Calculated properties

formula & space group & system & experiment & theory & computed bandgap [eV] \\
\hline
Ga2TeSe & R-3m & +3% shear strain between [11-20] and [1-100] & GaTe0.5Se0.5 (alloy, monoclinic, C2/m): band gap 1.8 eV (nanostructure, photoluminescence) & LDA & 0.00 \\
trigonal Y2CN2O2 & P-3m1 & +2.25% shear strain between [11-20] and [1-100] & - & HSE06 & 5.20 \\
Ru7Al2 & P-3m1 & - & - & LDA & 0.00 \\
tetragonal Ti3Pt3Ge2Sn & I-4m2 & - & - & HSE06 & 1.45 \\
trigonal KLiCdS2 & P3m1 & - & - & HSE06 & 2.56 \\
monoclinic K2HgCl4 & C2/m & - & - & DD-r2SCANH & 5.47 \\
tetragonal Ag2CdZrO4 & I-4 & - & - & HSE06 & 1.79 \\
hexagonal PtAg5 & P-62m & - & - & HSE12s & 0.00 \\
FeRhSi2 & P4/mmm & - & - & PBEsol+DMFT & 0.00 \\
tetragonal ordered In0.4Ga0.4Al0.2P & I-4m2 & - & - & r2SCAN+rVV10 & 1.77 \\
monoclinic ordered Ba0.5Sr0.5AgSb0.25As0.75 & Cm & - & - & HSE06 & 0.42 \\
trigonal Sr2CaTe3 & P-3m1 & - & - & GW (G0W0@PBE) & 2.87 \\